Computed values

Compound & Space group & Case & Functional & Result & observed \\
\hline
tetragonal Cu$_2$BeSiSe$_4$ & I-42m & temperature: 300 & Boltzmann equation in r2SCAN & mean lattice thermal conductivity in r2SCAN at 300 K 7.9 W/(m K); lattice thermal conductivity in its worst direction at 300 K by the Boltzmann equation in r2SCAN 6.53 W/(m K); ratio of the best direction's lattice thermal conductivity to the worst's at 300 K by the Boltzmann equation in r2SCAN 1.33; mean width of the phonons, as a share of their frequency, at 300 K by the Boltzmann equation in r2SCAN 1.5 %; share of the lattice thermal conductivity that is tunnelling between modes at 300 K by the Boltzmann equation in r2SCAN 2 % & - \\
tetragonal MnPt$_5$As & P4/mmm & - & r2SCAN & net magnetic moment 0.68 μB/atom & saturation moment per atom = 0.5059 μB (tetragonal MgPt5As-type, powder, 1.8 K, field-dependent magnetisation) \\
hexagonal Sr$_3$HfBi$_5$ & P6$_3$/mcm & - & r2SCAN+rVV10 & net magnetic moment 0.00 μB/atom & - \\
CaC2-type BaO$_2$ & - & - & HSE06 & static dielectric constant 15.8 & static permittivity = 10.7 (298 K, at 2 MHz) \\